Computed values

Q: What does PBEsol give for NiSi2 in Fm-3m?
A: The volume per atom is 13 Å3/atom.
In the lab, it shows a volume of 13.17 Å³/atom (diffraction).

Q: What does PET-MAD-S 1.6 (machine-learned potential) give for orthorhombic TiTaNb5Ru7 in Amm2 (+1% uniaxial strain along [100])?
A: The volume per atom is 16 Å3/atom.

Q: What does PBE give for monoclinic Pt3NiSi4 in Pm (+1% biaxial strain in the (001) plane)?
A: The volume per atom is 15 Å3/atom.

Task: estimate the CHGNet 0.3.0 (machine-learned potential) result for Ba2BiTaO6 in R-3 (+1.5% biaxial strain in the (10-10) plane).
Answer: volume per atom 16 Å3/atom

Task: estimate the PBE result for TiWO5 in Pmm2 (+0.8% uniaxial strain along [010]).
Answer: volume per atom 14 Å3/atom

Task: estimate the PET-MAD-S 1.6 (machine-learned potential) result for trigonal YScAlN3 in P3m1.
Answer: volume per atom 11 Å3/atom

Q: What does PBE give for TbCo6Ga6 in Immm?
A: The volume per atom is 14 Å3/atom.

Q: What does SevenNet-0 (machine-learned potential) give for half-Heusler ScNiBi (-1.6% biaxial strain in the (001) plane)?
A: The volume per atom is 20 Å3/atom.